{"compound": "PbCdI4", "space_group": "P3m1", "system": "+3.6% biaxial strain in the (0001) plane, other dimensions held", "method": "HSEsol", "remark": "doubtful: the step to a band edge, which was taken from another method's bands, may not hold here", "theoretical smallest valence-to-conduction band gap at the same k-point [eV]": 2.919}
{"compound": "PbB2GeO6", "space_group": "R-3", "method": "mBJ", "theoretical smallest valence-to-conduction band gap at the same k-point [eV]": 5.608}
{"compound": "Bi2AsPO8", "space_group": "C2", "system": "on the lattice of Au2AsPO8", "method": "LDA", "theoretical smallest valence-to-conduction band gap at the same k-point [eV]": 3.423}
{"compound": "trigonal tellurium", "space_group": "P3_221", "system": "+0.8% biaxial strain in the (0001) plane", "method": "r2SCAN", "theoretical smallest valence-to-conduction band gap at the same k-point [eV]": 0.406, "experimental value": "unstrained Te (P3221): band gap = 0.33 eV"}
{"compound": "PbSnO2", "space_group": "Pma2", "system": "+2% biaxial strain in the (001) plane, other dimensions held", "method": "PBE0@PBE", "remark": "doubtful: the k-points may have missed a band edge, or a crossing of bands", "theoretical smallest valence-to-conduction band gap at the same k-point [eV]": 3.465}
{"compound": "Ba2SrTi3O9", "space_group": "P4/mmm", "method": "B3LYP", "theoretical smallest valence-to-conduction band gap at the same k-point [eV]": 3.733}
{"compound": "clausthalite (lead monoselenide)", "system": "-1% biaxial strain in the (111) plane", "method": "LAK", "theoretical smallest valence-to-conduction band gap at the same k-point [eV]": 1.141, "experimental value": "unstrained PbSe (rocksalt, Fm-3m): smallest direct gap = 0.29 eV (300 K)"}
{"compound": "ordered Cd0.5Zn0.5S", "space_group": "P6_3mc", "system": "+2% biaxial strain in the (10-10) plane", "method": "GW (G0W0@PBE)", "theoretical smallest valence-to-conduction band gap at the same k-point [eV]": 2.101}
{"compound": "Ba3HfZr2O9", "space_group": "Amm2", "system": "on the lattice of Ba3HfTi2O9", "method": "PBEsol", "theoretical smallest valence-to-conduction band gap at the same k-point [eV]": 3.298}
{"compound": "Sn2MgSe3", "space_group": "P4/nmm", "method": "HSE06@PBE", "theoretical smallest valence-to-conduction band gap at the same k-point [eV]": 1.087}
{"compound": "SrCu2TiSe4", "space_group": "Ama2", "method": "PBE", "theoretical smallest valence-to-conduction band gap at the same k-point [eV]": 1.016}
{"compound": "BiGaO3", "space_group": "P63/mmc", "system": "on the lattice of LuGaO3", "method": "WC", "theoretical smallest valence-to-conduction band gap at the same k-point [eV]": 1.770}
{"compound": "ordered SnSe0.75S0.25", "space_group": "Pm-3m", "method": "PBE", "remark": "doubtful: the gap is so narrow that the bands may be crossed or inverted", "theoretical smallest valence-to-conduction band gap at the same k-point [eV]": 0.081, "experimental value": "SnSe0.75S0.25 (alloy, Pnma): band gap = 0.94 eV (300 K)"}
{"compound": "MgPbO2", "space_group": "P4/nmm", "system": "+1.6% uniaxial strain along [001], other dimensions held", "method": "PBEsol", "theoretical smallest valence-to-conduction band gap at the same k-point [eV]": 1.778}
{"compound": "BiSb3Te6", "system": "sheet", "method": "SCAN", "theoretical smallest valence-to-conduction band gap at the same k-point [eV]": 0.896}
{"compound": "GaAl5N6", "space_group": "P3m1", "method": "HSE06", "theoretical smallest valence-to-conduction band gap at the same k-point [eV]": 4.827}
{"compound": "CSi2O6", "space_group": "C222", "system": "at 12 GPa", "method": "PBEsol", "theoretical smallest valence-to-conduction band gap at the same k-point [eV]": 6.148}
{"compound": "Cd3Zn3STe5", "space_group": "Cm", "system": "-1% biaxial strain in the (001) plane", "method": "PBEsol", "theoretical smallest valence-to-conduction band gap at the same k-point [eV]": 0.583}
{"compound": "zinc-blende tin monocarbide", "method": "HSE06", "theoretical smallest valence-to-conduction band gap at the same k-point [eV]": 1.671}
{"compound": "BST 50/50 (BaSrTi2O6)", "space_group": "Fm-3m", "system": "-4.5% biaxial strain in the (001) plane", "method": "GLLB-SC", "theoretical smallest valence-to-conduction band gap at the same k-point [eV]": 3.746, "experimental value": "BaSrTi2O6 (alloy, Pm-3m): smallest direct gap = 3.96 eV (film, optical transmittance)"}
{"compound": "NaInSe2", "space_group": "R-3m", "system": "-1.2% uniaxial strain along [1-100]", "method": "PBE", "theoretical smallest valence-to-conduction band gap at the same k-point [eV]": 1.299}
{"compound": "Mg2GaVP4", "space_group": "I-4", "method": "r2SCAN", "theoretical smallest valence-to-conduction band gap at the same k-point [eV]": 0.731}
{"compound": "Li4H4SeSO10", "space_group": "P1", "method": "HSE06@PBE", "theoretical smallest valence-to-conduction band gap at the same k-point [eV]": 6.413}
{"compound": "LuSc5Ta2O14", "space_group": "C2", "system": "+3.6% biaxial strain in the (001) plane", "method": "PBEsol", "theoretical smallest valence-to-conduction band gap at the same k-point [eV]": 3.367}